Calculated properties

With r²SCAN+rVV10, we obtain for orthorhombic Rb2Ag2HfSe4 (C222) an electron mass (along b) of 0.32 m_e, an electron mass (along a) of 0.35 m_e and an electron mass (along c) of 0.44 m_e.
Calculations on Ga3Al2P3S3 (Pmm2) with r2SCAN yield a mean Bader charge (Ga) of 0.98 e, a mean Bader charge (Al) of 2.30 e, a mean Bader charge (P) of -1.11 e and a mean Bader charge (S) of -1.40 e.
With r2SCAN, we obtain for rhombohedral barium hexafluoroiridate(IV) (R-3m) a magnetisation of 0.099 T.
Experimentally, Rb2SnBr6 (Fm-3m) has a bulk modulus of 13.3 GPa (Brillouin scattering / ultrasonics). With r²SCAN+rVV10, we obtain for vacancy-ordered double perovskite rubidium hexabromostannate (Fm-3m) a bulk modulus of 17 GPa.
With r2SCAN, we obtain for tetragonal La2NiPdN (P4/mmm) a states at the Fermi level per eV per atom of its element (La 5d) of 0.67, a states at the Fermi level per eV per atom of its element (La 4f) of 0.090, a states at the Fermi level per eV per atom of its element (Ni 3d) of 0.79, a states at the Fermi level per eV per atom of its element (Pd 4d) of 0.11 and a states at the Fermi level per eV per atom of its element (N 2p) of 0.24.
With r²SCAN+rVV10, we obtain for C2H7N7 (Pnma) a mean Bader basin volume (C) of 7.8 Å³, a mean Bader basin volume (H) of 4.7 Å³ and a mean Bader basin volume (N) of 14.4 Å³.
With HSE06, we obtain for RbP7 (Pbcm) a computed least direct gap of 1.91 eV and a computed band gap with spin-orbit coupling of 1.90 eV.
With r2SCAN, we obtain for orthorhombic YCo2Zn3 (Imma) a magnetisation of 0.31 T and a spin polarisation at Fermi level of 15 %.
With r²SCAN+rVV10, we obtain for monoclinic C3H3N3O2 (P21/c) a distance to the next valence band of 0.00 eV.
With r²SCAN+rVV10 shifted to the HSE06 gap, we obtain for trigonal Cs2AgNpI6 (P-3m1) an onset of direct absorption at 1 per μm of 3.76 eV, a computed onset above band gap of 0.61 eV, an onset of direct absorption at 10 per μm of 4.13 eV, a direct absorption at 589 nm of 0.00 per μm and an efficiency of an ideal solar cell 0.5 μm thick by direct absorption of 0.8 %.
Calculations on cubic KLi4Cu3F12 (Im-3) with r2SCAN yield a magnetic moment of 0.10 μB/atom.
Calculations on rhombohedral Li3Pd2Ga3 (R3m) with r2SCAN yield a mean Bader basin volume (Li) of 3.3 Å³, a mean Bader basin volume (Pd) of 23.9 Å³ and a mean Bader basin volume (Ga) of 18.1 Å³.